DFT results

With HSE06@PBE, we obtain for rock-salt magnesium selenide (space group Fm-3m, cubic) (ε_[110] = +0.75%, uniaxial) a theoretical band gap of 2.59 eV. As measured, unstrained MgSe (zincblende, F-43m) has a band gap of 4.0 eV.
Calculations on SiGe (space group I-4m2) with LAK yield a density of states within about 0.2 eV of the Fermi level of 0.337 states/eV per atom and a mean Fermi velocity of 13.75 10⁵ m/s.
With r2SCAN, we obtain for ordered PtGe0.5Si0.5 (space group Pmc2_1, orthorhombic) (biaxial ε∥ = +3%, (001) plane) a lattice constant a of 3.771 Å, a lattice constant b of 6.233 Å, a lattice constant c of 5.543 Å, a density of 12.51 g/cm³, a mean distance to the nearest neighbour of 2.436 Å and a shortest distance from Pt to its first shell of neighbours of 2.377 Å.
With rSCAN, we obtain for GeSi2 (space group P-3m1, trigonal) (ε_[1-100] = +1.2%, uniaxial) an energy relative to the unstrained cell of 1.521 meV/atom and a uniaxial stress, positive in tension of 1.950 GPa.
With r²SCAN+rVV10, we obtain for MnNi (space group P4/mmm, tetragonal) (remark: doubtful) a density of states within about 0.4 eV of the Fermi level of 0.602 states/eV per atom.
Calculations on Fe2O14P4Sr (space group P-1, triclinic) (biaxial ε∥ = -1.5%, (001) plane) with rSCAN (remark: not the ground state) yield a net moment of 0.48 μB per atom.
Calculations on YTiO3 (space group Pm-3m) (on the lattice of YAlO3) with SCAN yield a density of states within about 0.2 eV of the Fermi level of 0.304 states/eV per atom.
With r2SCAN, we obtain for O5SbTa (space group Pmma, orthorhombic) (remark: doubtful: it includes the strain energy of another functional's geometry) an energy of formation of -2.26 eV per atom.
With r²SCAN+D3(BJ), we obtain for MoSe8TiW2 (space group Pmm2, orthorhombic) (biaxial ε∥ = +1%, (010) plane) a longest distance from W to its first shell of neighbours of 2.542 Å and a strain normal to the (010) plane of -0.434 %.
Calculations on ordered W0.5Mo0.5 (space group Cmmm, orthorhombic) with PBEsol yield a density of 15.00 g/cm³, a mean distance to the nearest neighbour of 2.717 Å, a lattice constant a of 3.138 Å, a lattice constant b of 4.437 Å, a lattice constant c of 4.448 Å and a shortest distance from W to another atom of 2.717 Å.
With r²SCAN+D3(BJ), we obtain for InBAsP (space group Pmn21) a mean electron mass of 0.35 electron masses.
With PBE, we obtain for Co7Cu (space group P4/mmm, tetragonal) (biaxial ε∥ = -1.5%, (001) plane) a net moment of 1.41 μB per atom.
With PET-OMAD-S (machine-learned potential), we obtain for ordered Sn0.5Ge0.5 (space group I-4m2, tetragonal) a volume of 22.5 Å³ per atom.
Calculations on Al2GaInN8Sc4 (space group Cmmm, orthorhombic) with HSE06 yield a theoretical smallest direct gap of 2.007 eV.
With MACE-MPA-0 (machine-learned potential), we obtain for GeCd3Zn2O6 (space group P3m1) an energy of formation of -1.24 eV per atom.
Calculations on O6Pb2SnTi (space group P4mm, tetragonal) (ε_[001] = -3.6%, uniaxial) with PBE yield a mean electron mass of 0.45 electron masses.
With PBE, we obtain for Ag2CdSn (space group P3m1, trigonal) (biaxial ε∥ = +3%, (10-10) plane) a lattice constant c of 10.07 Å, a density of 8.490 g/cm³, a mean distance to the nearest neighbour of 2.962 Å, a shortest distance from Sn to its first shell of neighbours of 3.099 Å, a longest distance from Sn to its first shell of neighbours of 3.543 Å and a strain normal to the (10-10) plane of -4.469 %.
With PBEsol, we obtain for TiSiN2O (space group Cc) (+2.4% biaxial strain in the (010) plane, other dimensions held) an energy relative to the unstrained cell of 13.29 meV/atom and a mean in-plane stress, positive in tension of 6.859 GPa.
Calculations on Be3Ti (space group R-3m) (+2.4% uniaxial strain along [11-20]) with CHGNet 0.3.0 (machine-learned potential) yield a volume of 10.3 Å³ per atom.
Calculations on GaNZn3 (space group Pm-3m, cubic) with LDA yield a density of states within about 0.2 eV of the Fermi level of 0.490 states/eV per atom.
With LDA, we obtain for NiCu5 (space group C2/m) a density of states within about 0.2 eV of the Fermi level of 0.396 states/eV per atom.
With PET-OMAD-S (machine-learned potential), we obtain for SnNb2CGe2 (space group I-4m2) a shear modulus (Hill average) of 20.03 GPa, a Young's modulus (Hill average) of 54.99 GPa, an elastic constant C11 of 95.77 GPa, an elastic constant C12 of 46.29 GPa, an elastic constant C13 of 96.74 GPa and an elastic constant C33 of 156.4 GPa.
With PBE+D3(BJ), we obtain for Pt2Te3 (space group R-3m, rhombohedral) (+3.6% strain along the [0001] axis, no transverse cell relaxation) a density of states within about 0.2 eV of the Fermi level of 0.286 states/eV per atom, an energy relative to the unstrained cell of 6.929 meV/atom and a uniaxial stress, positive in tension of 2.423 GPa.
With PBE+D3(BJ), we obtain for tellurium (space group C2/m, monoclinic) (remark: doubtful: it relaxed to a cell whose proportions differ from the given one's by over 8%) a volume of 31.7 Å³ per atom. In the lab, Te (P3121) shows a volume of 33.94 Å³/atom (diffraction).
Calculations on F10LiMnTi2 (space group Fdd2, orthorhombic) with r2SCAN yield a net moment of 0.29 μB per atom.
Calculations on ordered PbS0.5Se0.5 (space group P4/mmm, tetragonal) (ε_[001] = +1%, uniaxial) with TPSS yield an energy relative to the unstrained cell of 1.103 meV/atom and a uniaxial stress, positive in tension of 1.227 GPa.
With PBE+D3(BJ), we obtain for 15R-zinc(II) sulfide a theoretical band gap of 2.21 eV. In experiments on ZnS (zincblende, F-43m), the band gap is 3.85 eV (19 K, measured value quoted from literature).
With LDA, we obtain for BiCaFZn (space group P4/nmm, tetragonal) (remark: doubtful: the gap is so narrow that the bands may be crossed or inverted) a theoretical band gap of 0.07 eV.
Calculations on CuAu-type In0.5Ga0.5As (P = 1.5 GPa) with PBEsol yield a volume of 24.8 Å³ per atom.
With MACE-MPA-0 (machine-learned potential), we obtain for Lu2ZnS4 (space group Fd-3m) (remark: without LO-TO splitting) a top optical phonon of 352 cm⁻¹.
Calculations on Al3As3InP (space group Pm, monoclinic) (ε_[001] = -1.6%, uniaxial) with PBEsol yield a longest distance from Al to its first shell of neighbours of 2.477 Å and a mean transverse strain of 0.432 %.
Calculations on Cu4NBr (space group P-43m) with SevenNet-l3i5 (machine-learned potential) yield an energy of formation of 0.45 eV per atom.